[DFT (r2SCAN)] YScInN3 (P3m1, no. 156), -3% biaxial strain parallel to (0001): a = 3.240 Å, unit-cell edge length c = 8.147 Å, mass per unit volume = 6.519 g cm⁻³, mean nearest-neighbor separation = 2.288 Å, shortest Sc–neighbor distance in the first coordination shell = 2.240 Å, maximum first-shell Sc–neighbour separation r_max = 2.287 Å
[DFT (r2SCAN)] InGa2B2As5 (R3m, no. 160): a = 3.822 Å, unit-cell edge length c = 47.75 Å, mass per unit volume = 5.364 g cm⁻³, mean nearest-neighbor separation = 2.252 Å, shortest In–neighbor distance in the first coordination shell = 2.518 Å, maximum first-shell In–neighbour separation r_max = 2.597 Å
[DFT (r2SCAN)] Y2ZrN3 (C2/m): a = 5.832 Å, lattice parameter b = 3.365 Å, unit-cell edge length c = 8.323 Å, mass per unit volume = 6.325 g cm⁻³, mean nearest-neighbor separation = 2.358 Å, mean N–neighbor distance (6 nearest neighbors) = 2.389 Å
[rev-vdW-DF2] stannous sulfide (SnS) (Cmc2_1, no. 36): a = 4.058 Å, lattice parameter b = 11.51 Å, unit-cell edge length c = 4.234 Å, mass per unit volume = 5.064 g cm⁻³, mean nearest-neighbor separation = 2.629 Å; vs observed: SnS (orthorhombic, Pnma): density = 5.22 g/cm³ (298 K)
[DFT (r2SCAN)] Ga2Al4N5P (P3m1): a = 3.233 Å, unit-cell edge length c = 15.97 Å, mass per unit volume = 4.003 g cm⁻³, mean nearest-neighbor separation = 1.935 Å
[DFT (r2SCAN)] Fr2NbSeCl5 (I4mm, no. 107), +3% axial strain in the [001] direction: a = 7.474 Å, unit-cell edge length c = 10.97 Å, mass per unit volume = 4.309 g cm⁻³, mean nearest-neighbor separation = 2.716 Å, shortest Nb–neighbor distance in the first coordination shell = 2.335 Å, maximum first-shell Nb–neighbour separation r_max = 2.605 Å
[DFT (r2SCAN)] Na2Mg2PAs (P4mm, no. 99): a = 4.339 Å, unit-cell edge length c = 6.994 Å, mass per unit volume = 2.529 g cm⁻³, mean nearest-neighbor separation = 2.720 Å
[DFT (r2SCAN)] Ta2VFeCo2 (C2/m): a = 8.062 Å, lattice parameter b = 4.877 Å, unit-cell edge length c = 4.679 Å, mass per unit volume = 12.55 g cm⁻³, mean nearest-neighbor separation = 2.472 Å, conventional unit-cell parameter β = 122.5 deg
[DFT (r2SCAN)] SrTiPt2 (Cmmm, no. 65): a = 4.601 Å, lattice parameter b = 4.599 Å, unit-cell edge length c = 7.457 Å, mass per unit volume = 11.06 g cm⁻³, mean nearest-neighbor separation = 2.832 Å, mean Ti–neighbor distance (8 nearest neighbors) = 2.693 Å
[hybrid DFT (HSE06)] CdHgS2 (P-4m2, no. 115): a = 4.179 Å, unit-cell edge length c = 11.79 Å, mass per unit volume = 6.085 g cm⁻³, mean nearest-neighbor separation = 2.554 Å, shortest Cd–neighbor distance in the first coordination shell = 2.549 Å, maximum first-shell Cd–neighbour separation r_max = 2.551 Å
[DFT (PBEsol)] Gd3ScO (Pm-3m, no. 221), at 3 GPa (remark: not the ground state): a = 4.762 Å, mass per unit volume = 8.192 g cm⁻³, mean nearest-neighbor separation = 2.578 Å, shortest O–neighbor distance in the first coordination shell = 2.381 Å, maximum first-shell O–neighbour separation r_max = 2.381 Å, ΔV/V = -3.982 %
[r2SCAN+rVV10] WMo2Se2Te4 (P3m1, no. 156): a = 3.451 Å, unit-cell edge length c = 21.49 Å, mass per unit volume = 7.822 g cm⁻³, mean nearest-neighbor separation = 2.658 Å, shortest Te–neighbor distance in the first coordination shell = 2.704 Å, maximum first-shell Te–neighbour separation r_max = 2.705 Å
[DFT (r2SCAN)] Ga5AlN2As4 (P3m1, no. 156): a = 3.758 Å, unit-cell edge length c = 18.44 Å, mass per unit volume = 5.178 g cm⁻³, mean nearest-neighbor separation = 2.211 Å
[DFT (r2SCAN)] Pd2B (Pnnm, no. 58), +1% axial strain in the [001] direction: a = 4.698 Å, lattice parameter b = 5.115 Å, unit-cell edge length c = 3.178 Å, mass per unit volume = 9.726 g cm⁻³, mean nearest-neighbor separation = 2.116 Å, shortest Pd–neighbor distance in the first coordination shell = 2.116 Å; vs observed: Pd2B (Pnnm): a = 4.692, b = 5.127, c = 3.11 Å (diffraction, on the paper's own axes); unstrained Pd2B (orthorhombic, Pnnm): density = 9.93 g/cm³ (theoretical density from lattice)
[r2SCAN+D3(BJ)] In2Ga2S3Se (Cm, no. 8): a = 16.27 Å, lattice parameter b = 3.758 Å, unit-cell edge length c = 6.529 Å, mass per unit volume = 4.566 g cm⁻³, mean nearest-neighbor separation = 2.386 Å, conventional unit-cell parameter β = 97.56 deg
[r2SCAN+D3(BJ)] Mo3S2SeTe3 (Cm, no. 8), at 2 GPa: a = 13.16 Å, lattice parameter b = 3.356 Å, unit-cell edge length c = 10.56 Å, mass per unit volume = 7.104 g cm⁻³, mean nearest-neighbor separation = 2.508 Å, shortest Mo–neighbor distance in the first coordination shell = 2.385 Å
[DFT (r2SCAN)] Ti2RhSi2 (P4/mbm, no. 127): a = 6.108 Å, unit-cell edge length c = 3.891 Å, mass per unit volume = 5.829 g cm⁻³, mean nearest-neighbor separation = 2.457 Å
[DFT (r2SCAN)] Sr2SSe (P4/mmm, no. 123), -2.25% biaxial strain parallel to (110): a = 4.327 Å, unit-cell edge length c = 6.028 Å, mass per unit volume = 4.215 g cm⁻³, mean nearest-neighbor separation = 3.014 Å, shortest S–neighbor distance in the first coordination shell = 3.014 Å, maximum first-shell S–neighbour separation r_max = 3.105 Å
[rVV10] Ge2BiSbSe5 (R3m): a = 4.079 Å, unit-cell edge length c = 51.67 Å, mass per unit volume = 5.827 g cm⁻³, mean nearest-neighbor separation = 2.803 Å
[HSE06+D3] Sr2CdI6 (P-31m, no. 162), at 3 GPa: a = 7.655 Å, unit-cell edge length c = 6.619 Å, mass per unit volume = 5.186 g cm⁻³, mean nearest-neighbor separation = 3.034 Å, shortest Cd–neighbor distance in the first coordination shell = 2.991 Å, maximum first-shell Cd–neighbour separation r_max = 2.991 Å
[DFT (r2SCAN)] Ga2B3P5 (Imm2, no. 44): a = 3.433 Å, lattice parameter b = 17.55 Å, unit-cell edge length c = 4.873 Å, mass per unit volume = 3.696 g cm⁻³, mean nearest-neighbor separation = 2.038 Å
[DFT (r2SCAN)] BaLaPd2P2 (P-3m1, no. 164): a = 4.246 Å, unit-cell edge length c = 8.753 Å, mass per unit volume = 6.695 g cm⁻³, mean nearest-neighbor separation = 2.723 Å, shortest Ba–neighbor distance in the first coordination shell = 3.376 Å, maximum first-shell Ba–neighbour separation r_max = 3.425 Å
[DFT (r2SCAN)] Zr3Mo3C4 (C2, no. 5): a = 9.473 Å, lattice parameter b = 5.513 Å, unit-cell edge length c = 6.011 Å, mass per unit volume = 7.582 g cm⁻³, mean nearest-neighbor separation = 2.158 Å, conventional unit-cell parameter β = 121.7 deg
[DFT (r2SCAN)] CuZn2Al (Pmm2, no. 25): a = 2.732 Å, lattice parameter b = 4.246 Å, unit-cell edge length c = 4.682 Å, mass per unit volume = 6.767 g cm⁻³, mean nearest-neighbor separation = 2.627 Å